indium phosphide (InP), (110) facet, thickness t = 6.3 Å; HSE06@PBE; calculated band-gap energy 1.28 eV [expt.: bulk InP (sphalerite, F-43m): band gap = 1.3 eV]
aluminum chloride (AlCl3) (No. 12), sheet, 1-layer-thick film; HSE06@PBE; calculated band-gap energy 7.02 eV
WPdSi (Pnma), (001) surface, 3.7 Å film; DFT (PBE); calculated band-gap energy 0.00 eV
full-Heusler Ni2MnSn; r2SCAN meta-GGA; calculated band-gap energy 0.00 eV
Pb3SSe2 (100) surface (No. 71), thickness t = 8.5 Å; HSE06 hybrid DFT; calculated band-gap energy 1.67 eV
CdZn2Te3 (100) surface (No. 119), thickness t = 8.8 Å; DFT (PBEsol); calculated band-gap energy 1.62 eV
cubic niobium carbide (001) surface, thickness t = 13.4 Å; DFT (PBE); calculated band-gap energy 0.00 eV [expt.: bulk NbC (Fm-3m): band gap = 0 eV (a metal, no gap)]
TiGeSi (010) surface (No. 43), thickness t = 8.6 Å; vdW-DF-cx; calculated band-gap energy 0.00 eV
β-germanium nitride (0001) surface, thickness t = 7.8 Å; DFT (PBEsol); calculated band-gap energy 0.70 eV
cadmium telluride (CdTe); revTPSS; calculated band-gap energy 0.89 eV [expt.: band gap = 1.56 eV (zincblende, 300 K)]
WCr2Si6 (001) surface (No. 21), thickness t = 6.4 Å; WC (remark: doubtful); calculated band-gap energy 0.00 eV
Ba2ScTaS6 (11-20) surface (No. 148), thickness t = 7.1 Å; WC; calculated band-gap energy 1.43 eV
K4ZnP2 (R-3m), (11-20) surface, 14.2 Å film; HSE06 hybrid DFT; calculated band-gap energy 1.00 eV
La2NiPd3Zn3Ge3 (No. 156); r2SCAN meta-GGA; calculated band-gap energy 0.00 eV
delta-tungsten mononitride (11-20) surface (No. 187), thickness t = 14.2 Å; WC; calculated band-gap energy 0.00 eV
beta-silicon nitride (0001) surface, thickness t = 7.3 Å; HSE06 hybrid DFT; calculated band-gap energy 3.18 eV [expt.: bulk Si3N4 (amorphous): band gap = 5.0 eV (298 K)]
SnO2 (P3221), (0001) surface, 8.5 Å film; HSE06@PBE; calculated band-gap energy 3.28 eV [expt.: SnO2 (P42/mnm): band gap = 3.5 eV (n-type electrode)]
CsCl-type iron rhodium (110) surface, thickness t = 10.5 Å; RPBE; calculated band-gap energy 0.00 eV
zinc-blende cadmium selenide (110) surface, thickness t = 8.7 Å; HSE06 hybrid DFT; calculated band-gap energy 2.23 eV [expt.: bulk CdSe (zincblende, F-43m): band gap = 1.67 eV]
NaBi, (110) film, about 14 Å thick ({100} on the underlying cubic axes), with K for the outermost Na; DFT (PBEsol); calculated band-gap energy 0.00 eV
PdAl2 (111) surface (No. 225), thickness t = 6.9 Å; LDA (VWN); calculated band-gap energy 0.00 eV
Li4SSe (R-3m), (11-20) surface, 6.2 Å film; HSE06 hybrid DFT; calculated band-gap energy 3.87 eV
indium monosulfide (InS) (No. 194), sheet, 1-layer-thick film; DFT-LDA; calculated band-gap energy 1.74 eV [expt.: bulk InS (orthorhombic, Pnnm): band gap = 1.9 eV]
aluminum nitride (AlN) (No. 225), (001) facet, thickness t = 10.1 Å; HSE06@PBE; calculated band-gap energy 4.45 eV [expt.: bulk AlN (2H, P63mc): band gap = 6.2 eV (direct)]
Cd4SeTe3 (11-20) surface (No. 160), thickness t = 4.6 Å; DFT (PBE); calculated band-gap energy 1.89 eV
palladium (Pd), (10-10) film, ~14 Å thick, outermost Pd replaced by Ag; r2SCAN meta-GGA; calculated band-gap energy 0.00 eV
10H-lead iodide (No. 156); PBE0@PBE; calculated band-gap energy 3.54 eV [expt.: PbI2 (P-3m1): band gap = 2.32 eV (298 K, direct)]
KIn4 (I4/mmm), (100) surface, 4.9 Å film; DFT (PBE); calculated band-gap energy 0.00 eV
V3Sb2 (No. 166); DFT (PBEsol); calculated band-gap energy 0.00 eV [expt.: band gap = 0 eV (a metal, no gap)]
tungsten disulfide (WS2) (No. 194); DFT-LDA; calculated band-gap energy 0.82 eV [expt.: band gap = 1.35 eV (indirect, bulk)]
B1 rubidium fluoride (001) surface, thickness t = 8.6 Å; SCAN; calculated band-gap energy 5.68 eV [expt.: bulk RbF (Fm-3m): band gap = 10.4 eV]
Pb3SO6 (P21/m), sheet, 1 layer; HSE06@PBE; calculated band-gap energy 3.74 eV